Simulation summary

WC predicts that the (001) cubic V4GaS8 surface (14.3 Å thick) has a density of states within about 0.2 eV of the Fermi energy of 0.604 states/eV per atom.
SevenNet-0 (machine-learned potential) predicts that a neutral Sn-on-In antisite in Ni3InSnSe2 (R-3m) (28-atom cell, from the pure elements) has an E_form of 0.17 eV.
r2SCAN+SOC gives the (100) YRu2CP surface (Cmcm, No. 63) (5.6 Å thick) (remark: doubtful: it includes the strain energy of another functional's geometry) a surface energy σ of 2.20 J/m^2.
PBEsol gives the neutral niobium vacancy (VNb) in Ta2Nb (I4/mmm, No. 139) (27-atom supercell, Nb-rich conditions) an E_form of 3.27 eV.
LDA gives the (010) Bi3InS6 surface (P21/m, No. 11) (4.0 Å thick) a conduction band minimum below the vacuum level of 4.32 eV.
MACE-MPA-0 (machine-learned potential) gives SnGe2Si3C2 (Cm, No. 8) (remark: doubtful: it relaxed to a cell whose proportions differ from the given one's by over 8%) an aggregate compressional wave velocity V_P of 5.452 km/s, a transverse elastic wave velocity in the polycrystal of 2.530 km/s and a Debye temperature Θ_D from the average sound velocity of 330.7 K.
HSE06 gives Mn2AuC (R-3m, No. 166) a calculated E_g of 0.00 eV.
SCC-DFTB (tight binding) gives hexagonal diamond elemental silicon (P63/mmc, No. 194) a calculated max. energy gap near E_F of 1.261 eV and a calculated energy gap between occupied and unoccupied states of 1.261 eV. Experiment gives it a band gap of 1.2 eV (4-layer polytype, optical transmission).
HSE06 gives Mn substituting for Ti (next to 2 Ge, 2 Mo, 3 Si and 4 Ti) in Ti5Mo5Ge3Si3 (Cm) (1 in 10) an energy of substitution of 1.60 eV.
rVV10 predicts that Cd substituting for Mg in MgTe (R-3m) (1 in 14) has an energy of substitution of 0.97 eV.
MS1 gives the (10-11) Mn3Fe surface (P63/mmc, No. 194) (11.5 Å thick) a calculated E_g of 0.00 eV.
r2SCAN predicts that substitutional lithium on the zinc site (LiZn) in Pt9CuZn2 (P4/mmm, No. 123) (on 1 of 8 sublattice sites) has an energy of substitution of -0.34 eV.
PBEsol predicts that SrNiIn4 (Cmcm) has a formation energy of -0.35 eV/atom.
PET-OMat-S (machine-learned potential) predicts that ZrPtSi (Pnma) has a mean atomic volume of 16.5 A^3/atom. In experiments on it, the volume is 16.17 Å³/atom (295 K, diffraction).
PBEsol gives Hf2TeSe (Pc, No. 7) an excess enthalpy over a mechanical mixture of I41md HfSe and I41md HfTe of 62.43 meV per atom.
PBEsol gives the (100) MnAl3 surface (P42/mnm, No. 136) (9.3 Å thick) a work function of 4.07 eV.
optB88-vdW predicts that As substituting for O (site 3 of 3) in La3SnO3 (P-1) (1 in 12) (remark: doubtful: it includes the strain energy of another functional's geometry) has an energy of substitution of 4.87 eV.
HISS gives W2FeB2 (P4/mbm, No. 127) a density of states within about 0.4 eV of the Fermi energy of 0.297 states/eV per atom, a spin polarization near E_F of 22.47 % and a maximum site-projected spin moment of 2.689 μB.
PBEsol gives K2Au4AsPSe8 (P222, No. 16) a mean atomic volume of 27.4 A^3/atom.
HSE06 predicts that the (11-20) Mg2Zn3S4Te surface (R3m, No. 160) (3.9 Å thick) has a conduction band minimum below the vacuum level of 3.04 eV.
PET-OMAD-S (machine-learned potential) gives substitutional tantalum on the zirconium site (TaZr) (8-fold site) in Zr5GaSn3 (P63/mcm, No. 193) (on 1 of 20 sublattice sites) an energy of substitution of 1.03 eV.
r2SCAN gives a neutral Ta vacancy (site 4 of 5) in Ta14WMo (P4/mmm) (32-atom cell) a density of states within about 0.4 eV of the Fermi energy of 1.103 states/eV per atom.
r2SCAN gives the neutral palladium vacancy (VPd) (4-fold site) in La2Pd3AgP4 (P-4m2, No. 115) (calculated in a cell of 40 atoms) an average nearest-neighbor outward relaxation at the defect site of 0.052 Å and a largest displacement magnitude among host-lattice atoms of 0.063 Å.
vdW-DF gives the (100) TiTa2W2Mo4 surface (C2/m, No. 12) (12.8 Å thick) a density of states within about 0.2 eV of the Fermi energy of 0.779 states/eV per atom.
MACE-MPA-0 (machine-learned potential) predicts that Ru2Co3Ni2 (Cm) has a minimum optical phonon frequency ω_min at the Γ point (imaginary modes negative) of 137.2 cm⁻¹.
r2SCAN gives the neutral phosphorus vacancy (VP) (site 4 of 7) in InGaAl5P7 (R3m, No. 160) (supercell size: 42 atoms, reference: pure elements) an E_form of 4.75 eV.
r2SCAN gives Ga2Ge2O7 (P21/c, No. 14) a formation energy of -1.89 eV/atom.
r2SCAN+D3(BJ) predicts that substitutional phosphorus on the tin site (PSn) in 1T-stannic selenide (P-3m1, No. 164) (on 1 of 9 sublattice sites) has an a of 3.788 Å, a unit-cell parameter c of 6.223 Å, an average of the 6 shortest interatomic distances from the doping site of 2.565 Å and a relative change in mean atomic volume of -1.984 %.
AM05 gives substitutional lead on the thallium site (PbTl) in TlBiSSe (R3m, No. 160) (on 1 of 7 sublattice sites) (remark: doubtful: it includes the strain energy of another functional's geometry) an energy of substitution of 0.57 eV.
r2SCAN gives Pt10PbGeP2 (I4/mmm, No. 139) a formation energy of -0.27 eV/atom.
PET-OMat-S (machine-learned potential) predicts that Sr2MgAu (P4/mmm, No. 123) has a shear modulus (VRH average) of 11.16 GPa, an isotropic Young's modulus in the Voigt–Reuss–Hill (VRH) scheme of 29.24 GPa, an elastic tensor component C11 of 42.50 GPa, an elastic tensor component C12 of 19.51 GPa, an elastic tensor component C13 of 21.89 GPa and an elastic tensor component C33 of 26.65 GPa.
r2SCAN+D3(BJ) gives AlGaSe2 (Cm) a calculated E_g of 1.62 eV.